Calculated properties

We ran Stillinger-Weber (force field) on Cd3Hg2ZnTe6 (space group Cm) (-3% biaxial strain in the (001) plane) and found that its cell volume per atom is 31.8 Å3/atom. When triclinic As2SO2 (space group P1) (67% unlike-species pairs, P1 ordering) is calculated with SevenNet-l3i5+D3(BJ) (machine-learned potential), the cell volume per atom is 20.7 Å3/atom. When trigonal W3S2Se2Te2 (space group P3m1) (0% unlike-species pairs, P3m1 ordering) is calculated with PET-OMAD-S+D3(BJ) (machine-learned potential), the cell volume per atom is 19.9 Å3/atom. When Mg3CdTi4N8 (space group P1) is calculated with PET-MAD-S 1.6 (machine-learned potential), the cell volume per atom is 12.8 Å3/atom. When rhombohedral cesium magnesium arsenide (Cs4MgAs2) (space group R-3m) is calculated with DFT-r2SCAN, the cell volume per atom is 49.2 Å3/atom. We ran PET-OMat-S (machine-learned potential) on trigonal VTi2Si3C6 (space group P3m1) (pressure: 2 GPa) and found that its cell volume per atom is 11.5 Å3/atom. We ran LAK on LaAlSiO5 (space group C2/c) and found that its cell volume per atom is 11.7 Å3/atom. When monoclinic potassium lithium zinc oxide (KLiZnO2) (space group C2/m) is calculated with DFT-r2SCAN, the cell volume per atom is 12.7 Å3/atom. When rhombohedral hafnium tantalum vanadium oxide (HfTaV2O6) (space group R3) (pressure: 20 GPa) is calculated with CHGNet 0.3.0 (machine-learned potential) (remark: doubtful: it relaxed to a cell whose proportions differ from the given one's by over 8%), the cell volume per atom is 10.8 Å3/atom. When monoclinic MgHgZn2TeSe3 (space group Cm) (50% unlike-species pairs, Cm ordering) is calculated with DFT-HSE06, the cell volume per atom is 26.8 Å3/atom. We ran HISS on Nb3Ru2Mo2 (space group R-3m) and found that its cell volume per atom is 15.6 Å3/atom. We ran PET-OMat-S (machine-learned potential) on tetragonal Co-Cu compound Co8Cu (space group I4/mmm) and found that its cell volume per atom is 10.9 Å3/atom. When cubic Gd-Ni-In compound GdNi4In (space group F-43m) is calculated with DFT-r2SCAN, the cell volume per atom is 14.4 Å3/atom. When orthorhombic V-Mo-Pt compound VMoPt14 (space group Imm2) is calculated with SevenNet-0 (machine-learned potential), the cell volume per atom is 15.6 Å3/atom. When monoclinic CoPt3GeSi3 (space group Pm) is calculated with DFT-r2SCAN, the cell volume per atom is 14.5 Å3/atom. We ran DFT-PBEsol on monoclinic Y4AsSb2Se (space group P2/m) and found that its cell volume per atom is 26.0 Å3/atom. We ran PET-MAD-S 1.6 (machine-learned potential) on Th3P4-type hafnium(IV) nitride and found that its cell volume per atom is 10.8 Å3/atom. Experiment gives Hf3N4 (I-43d) a volume of 10.75 Å³/atom (diffraction). We ran PET-OMAD-S (machine-learned potential) on ζ′-Au5Sn and found that its cell volume per atom is 17.8 Å3/atom. As measured, it has a volume of 17.88 Å³/atom (diffraction). When AlCl2Br (space group C2/m) is calculated with HSE06+D3, the cell volume per atom is 32.8 Å3/atom. We ran r2SCAN+D3(BJ) on C18H10Cl2N2O4 (space group P21/c) (at 4.5 GPa) and found that its cell volume per atom is 8.6 Å3/atom. When C18H10Cl2N2O4 (P21/c) at ambient pressure is measured, the volume is 10.73 Å³/atom (300 K, diffraction). When trigonal silver nickel indium antimonide (AgNi2InSb) (space group P3m1) is calculated with mBEEF, the cell volume per atom is 16.8 Å3/atom. When orthorhombic titanium palladium germanide (TiPdGe) (space group Pnma) is calculated with PET-OMat-S (machine-learned potential), the cell volume per atom is 15.8 Å3/atom. In the lab, TiPdGe (P-62m) shows a volume of 15.52 Å³/atom (293 K, diffraction). We ran PET-OMAD-S (machine-learned potential) on Sr3Ag2Zn2Sb4 (space group P-3m1) and found that its cell volume per atom is 27.1 Å3/atom. When stannite-type Cu2ZnSiTe4 (-1.5% equibiaxial strain in (110)) is calculated with PET-OMat-S (machine-learned potential), the cell volume per atom is 26.8 Å3/atom.